Simulation summary

| Compound | Symmetry | System | Method | Pourbaix decomposition energy at pH 1 and 0.3 V [eV per atom] | Fraction of atoms, not counting oxygen and hydrogen, that pass into solution or the gas phase at pH 1 and a potential of 0.3 V [%] | V(O-containing solid products)/V(parent) at pH 1, E = 0.3 V |
|---|---|---|---|---|---|---|
| intermetallic Hf2NbOs4Ga | P4/mmm | pH: 1 | a Pourbaix diagram (r2SCAN, with tabulated energies of ions and oxides) | 2.30 | 12 | 0.9 |